compound  space group  theory  result  measured
Ga2TeSe4  I4/m, tetragonal  DFT (r2SCAN)  formation energy -0.51 eV/atom  -
Co4ZnSi3  R3  DFT (r2SCAN)  density 7.29 g/cm^3; E_compound − E_competing phases 28 meV/atom; atomization energy per atom 4.64 eV/atom; N(EF) 0.21 per eV per atom  -
Cs2CuF6  I4/mmm, tetragonal  DFT (r2SCAN)  density 4.14 g/cm^3; E_compound − E_competing phases -45 meV/atom; atomization energy per atom 3.39 eV/atom  -
MnNiSn  F-43m, cubic  DFT (r2SCAN)  formation energy -0.20 eV/atom  -
LiSr2AlGe2  P-6m2, hexagonal  DFT (r2SCAN)  volume per atom 25.4 Å³/atom  -
Cr8O11  P2  r2SCAN+U  computed minimum direct band gap 1.03 eV  -
Li3Fe2O5  C2, monoclinic  r2SCAN+U  net spin moment 0.40 μ_B/atom  -
HfIr3B2  P6/mmm, hexagonal  DFT (r2SCAN)  density 16.75 g/cm^3; E_compound − E_competing phases 134 meV/atom; atomization energy per atom 7.28 eV/atom; N(EF) 0.36 per eV per atom  -
P4O7  P2_1/c, monoclinic  r2SCAN+rVV10  net spin moment 0.00 μ_B/atom  -
RbAlF4  P4/mbm, tetragonal  r2SCAN0  volume per atom 13.4 Å³/atom  volume 13.74 Å³/atom (diffraction)
LuSF  P4/nmm, tetragonal  DFT (PBE)  computed bandgap 1.40 eV  -
LaRu2P2  I4/mmm, tetragonal  DFT (r2SCAN)  formation energy -1.16 eV/atom  -